Simulation summary

Crystal  Symmetry  System  Theory  Remark  Result  experimental value
MnCr2  Cmcm  (010) biaxial strain, ε = +1.6%  DFT (LDA)  -  near-Fermi-level density of states (DOS, window half-width ≈ 0.2 eV) 1.318 states/eV per atom  -
Zn4CdMgS6  P3m1  -  r²SCAN+D3(BJ)  -  average volume per atom 20.7 Å3/atom  -
Sn2GeSi5  Pmm2  -  mBEEF  -  m_e* 0.29 m_0  -
CrB-type WB  -  -  mBEEF  -  average volume per atom 10.1 Å3/atom  WB (I41/amd): volume = 10.27 Å³/atom (diffraction)
La2SeSHF  P3m1  1/1 SL  SevenNet-l3i5 (machine-learned potential)  -  E_f -2.31 eV atom⁻¹  -
RhPd2Fe  I-4m2  at 4 GPa  DFT (r2SCAN)  without LO-TO splitting  highest-frequency Γ mode without LO–TO splitting 230 1/cm  -
AuNbTi  P4/nmm  at 16 GPa  DFT (r2SCAN)  -  volume strain ε_V -8.058 %  -
27R-SiC  -  under uniaxial strain of -3% in the [1-100] direction  non-SCC DFTB (tight binding)  -  average volume per atom 10.3 Å3/atom  unstrained SiC (27-layer polytype, R3m): volume = 10.34 Å³/atom (diffraction)
TiLi3NaS4  P-43m  -  PET-OMat-S (machine-learned potential)  -  incompressibility 23 GPa  -
α-SnS  -  -  DFT-PBEsol  doubtful: it relaxed to a cell whose proportions differ from the given one's by over 8%; without LO-TO splitting  highest-frequency Γ mode without LO–TO splitting 276 1/cm  -
AlNiCuHf  F-43m  -  DFT-PBEsol  -  average volume per atom 14.0 Å3/atom  -
Pd4Ta  I4/m  -  DFT (r2SCAN)  -  near-Fermi-level density of states (DOS, window half-width ≈ 0.2 eV) 0.748 states/eV per atom  -
Ni5InTe  P4/mmm  -  DFT-PBEsol  -  electrical resistivity at 300 K 18.3 uOhm cm  -
K3NbS4  I-43m  -  MGGAC  -  m_e* 1.16 m_0  -
ZrSe2  R-3m  (0001) biaxial strain, ε = +1.5%  HSE06+D3  -  cell length a 3.833 Å; c-axis lattice parameter 19.32 Å; theoretical density 5.050 g/cm^3; average nearest-neighbor distance 2.695 Å; shortest Zr–neighbor distance in the first coordination shell 2.695 Å; longest center-to-vertex distance in the Zr coordination polyhedron 2.695 Å  unstrained ZrSe2 (P-3m1): density = 5.47 g/cm³
HfMn2Cu2Zn  Imm2  -  DFT (r2SCAN)  doubtful: a missing or small moment may come from starting with too little spin, or none  E_f 0.15 eV atom⁻¹  -
Hg4S3Te  R3m  -  DFT (LDA)  -  longitudinal wave speed c_L in a polycrystal 3.163 km/s; polycrystalline transverse sound velocity 1.295 km/s; elastic Debye temperature θ_D 145.1 K  -
Ga5NAs4  Imm2  -  hybrid DFT (HSE06)  -  E_f -0.33 eV atom⁻¹  -
Mo2ZnMgN4  P-3m1  -  optB88-vdW  doubtful: it includes the strain energy of another functional's geometry  E_f -0.98 eV atom⁻¹  -
WSnCu6SeS7  R3m  -  DFT (r2SCAN)  -  theoretical density 5.065 g/cm^3; average nearest-neighbor distance 2.301 Å; cell length a 7.697 Å; c-axis lattice parameter 18.92 Å; mean Se–neighbor distance (4 nearest neighbors) 2.442 Å; mean S–neighbor distance (4 nearest neighbors) 2.321 Å  -
Zn2SrP2  P-3m1  at 12 GPa  DFT (r2SCAN)  -  calculated E_g^dir 1.653 eV  Zn2SrP2 (P-3m1) at ambient pressure: smallest direct gap = 1.89 eV (powder, diffuse reflectance)
InZn2  Cmcm  -  DFT (LDA)  -  lowest q = 0 optical phonon frequency ν_opt (minus sign if imaginary) 43.48 1/cm  -
CdCu2Sr2O2S2  I4/mmm  -  DFT (r2SCAN)  -  E_f -1.50 eV atom⁻¹  -
RbAuSe2O8  P-1  -  DFT-PBEsol  -  elastic Debye temperature θ_D 140.2 K  -